DFT results

Task: estimate the PBEsol result for GaAl₃BAs₅ in R3m.
Answer: volume per atom 21.0 Å^3/atom

Task: estimate the PET-OMAD-S (machine-learned potential) result for Ta₂O₅ in Pmmn (-0.8% equibiaxial strain in (100)).
Answer: volume per atom 13.6 Å^3/atom
In experiments on unstrained Ta2O5 (Pmmm), the volume is 12.73 Å³/atom (diffraction).

Q: What does HSE06 give for Sc₃Se₂S₂ in C2/m (+2% equibiaxial strain in (001))?
A: The lowest optical-branch frequency at the BZ center (negative for an imaginary mode) is 100.3 cm^-1.

Q: What does PBEsol give for Cs₂Sn₂Cl₅I in Amm2?
A: The volume per atom is 35.8 Å^3/atom.

Q: What does SevenNet-l3i5 (machine-learned potential) give for Hf₂Ti₂CN₃ in P3m1?
A: The B0 is 240 GPa.

Task: estimate the PBEsol result for MnNiO₂ in Cmmm.
Answer: ΔHf -0.93 eV per atom

Task: estimate the PBEsol result for GaAl₅PAs₅ in P3m1 (-2.4% equibiaxial strain in (0001)).
Answer: strain-induced change in total energy 14.01 meV atom⁻¹ and average in-plane stress (σxx + σyy)/2 (tensile > 0) -4.314 GPa

Task: estimate the r2SCAN result for PtCo2 in Cmcm.
Answer: magnetization M 1.41 μB/atom

Task: estimate the PBEsol result for La₂NiO₂ in I4/mmm (remark: doubtful: the cell's symmetry or starting geometry may have kept it from a lower structure; without LO-TO splitting).
Answer: top zone-centre optical mode 303 cm^-1

Q: What does HSEsol give for ZrGa₂Ge in I4/mmm?
A: The DOS within ~0.2 eV of EF is 0.452 states/eV per atom and the average band velocity magnitude at EF is 5.860 10⁵ m/s.

Q: What does MACE-MPA-0 (machine-learned potential) give for zincblende AlAs in F-43m (+1% biaxial (111) strain at constant perpendicular cell length)?
A: The strain-induced change in total energy is 2.892 meV atom⁻¹ and the average in-plane stress (σxx + σyy)/2 (tensile > 0) is 1.934 GPa.

Task: estimate the PBEsol+U result for monoclinic NiWO₄ (-2% equibiaxial strain in (001)) (remark: not the ground state).
Answer: magnetization M 0.33 μB/atom